Calculated properties

Q: What does r2SCAN, from the Fermi surface give for ScCoSn [Pnma, No. 62]?
A: The direction-averaged plasma frequency is 3.93 eV.

In experiments on RbH (Fm-3m), the formation enthalpy is -52.3 kJ/mol, or -0.271 eV/atom (powder, tabulated standard enthalpy of formation).
Task: estimate the r2SCAN result for RbH [Cmcm, No. 63].
Answer: formation energy per atom -0.22 eV per atom

Q: What does G0W0@r2SCAN give for TaO(PO4) [Pna2_1, No. 33] (start: r²SCAN)?
A: The lowest direct r2SCAN+G0W0 bandgap is 5.50 eV and the difference between the direct and fundamental band gaps (G0W0 from r2SCAN) is 0.02 eV.

Task: estimate the r2SCAN result for KNbN2 [Pbca, No. 61].
Answer: m_e* 1.19 m_e

Q: What does r2SCAN+rVV10 give for SrCa2Sb2 [P-3m1]?
A: The effective hole mass m_h* along the direction of largest mass is 1.83 m_e, the energy separation between the highest and second-highest valence bands at the VBM k-point is 0.48 eV, the minimum CB to CB+1 separation ΔE_min around the CBM is 0.80 eV, the smallest energy separation to the next band among states near the valence band maximum is 0.37 eV, the energy separation between the CBM and the opposite-spin conduction band edge is 0.00 eV and the splitting between the spin-up and spin-down valence band maxima is 0.00 eV.

Task: estimate the r2SCAN result for Pd2CdZn [P4/mmm].
Answer: theoretical density 10.54 g/cc, formation energy with respect to competing phases -1 meV/atom, cohesive energy of the solid 3.22 eV per atom and electronic DOS g(E_F) 0.22 per eV per atom

Task: estimate the r2SCAN result for rock-salt ScSb [Fm-3m, No. 225].
Answer: solar absorptance of a flat surface 55 %, plasmonic quality factor −ε_1/ε_2 at 250 nm 0.13, power reflection coefficient at 250 nm 39 %, T_vis (daylight, 10 nm thick film) 29 %, polarization-dependent reflectance difference (250 nm) 0 points and intermediate-to-maximum principal plasma frequency ratio 1

Task: estimate the r2SCAN result for Pb2Sc2O5 [Pbam] (remark: without LO-TO splitting).
Answer: highest optical phonon frequency at Γ 698 cm^-1